Within DFT-PBE, neutral antimony on the aluminum site (Sb_Al) in AlSb (32-atom supercell, Sb-rich conditions) is found to have a defect formation enthalpy ΔH_f of 1.33 eV.
A neutral W vacancy (site 2 of 2) in MoW3S8 (Imm2) (24-atom cell, from the pure elements) was studied in optB88-vdW (remark: doubtful: it includes the strain energy of another functional's geometry), where its defect formation enthalpy ΔH_f equals 5.73 eV.
Ag₅Au (P3̄m1) was studied in DFT-PBEsol, where its lattice constant a equals 2.874 angstrom and its c lattice constant equals 14.01 angstrom.
Within DFT-PBEsol, a neutral carbon interstitial (Cᵢ) in C₃Ga₄ (R3̄m) (calculated in a cell of 28 atoms) is found to have a displacement d_max of the most displaced host atom of 0.545 angstrom.
Within rSCAN, a (010)-oriented surface of GeO₄Si (Cmmm) (15.3 Å thick film) (remark: doubtful: it includes the strain energy of another functional's geometry) is found to have a specific surface energy of 1.34 J m⁻².
A (100)-oriented surface of Ga₉Ta₂Zr (C2/m) (6.9 Å thick film) was studied in DFT (LDA) (remark: doubtful: it includes the strain energy of another functional's geometry), where its specific surface energy equals 1.66 J m⁻².
The (0001) surface of β-Si3N4 (P63/m) (4.4 Å film) was studied in PW91, where its E_vac − E_CBM equals 4.71 eV. Experiment gives Si3N4 (amorphous) an electron affinity of 2.1 eV.
Within DFT-PBEsol, Cd6SSe2Te3 (P3m1) is found to have a lattice constant a of 4.418 angstrom and a c lattice constant of 21.67 angstrom.
Within DFT-PBEsol, a (112̄0)-oriented surface of BCMg (P6̄m2) (7.1 Å thick film) is found to have a work function of 3.40 eV.
Within DFT-PBEsol, B31 NiSi is found to have a density of states within about 0.2 eV of the Fermi energy of 0.287 states/eV per atom.
A 2D sheet of tetragonal BiClO (P4/nmm) (layer count 3) was studied in PBEsol+D3(BJ), where its E_vac − E_CBM equals 4.96 eV.
Within DFT (LDA), a neutral Ge-on-Si antisite (next to 4 Ge) in Si4Ge3Sn (P3m1) (32-atom cell, from the pure elements) (remark: doubtful: it includes the strain energy of another functional's geometry) is found to have a defect formation enthalpy ΔH_f of -0.12 eV.
A (10-10) film of ScAgGe (about 8 Å thick (on the ordered crystal's own axes), with Cd for the outermost Ag) was studied in DFT-PBEsol, where its density of states within about 0.2 eV of the Fermi energy equals 0.716 states/eV per atom.
A (110)-oriented surface of chalcopyrite BeN₂Si (8.6 Å thick film) was studied in DFT-HSE06, where its ionization potential (IP) equals 7.11 eV.
S₂Si (P2₁/c) was studied in PBE+D3, where its cell volume per atom equals 23.1 Å³ per atom. When S2Si (I-42d) is measured, the volume is 21.34 Å³/atom (diffraction).
The (100) surface of GdScO3 (Pnma) (8.7 Å film) was studied in DFT-PBE, where its specific surface energy equals 1.13 J m⁻².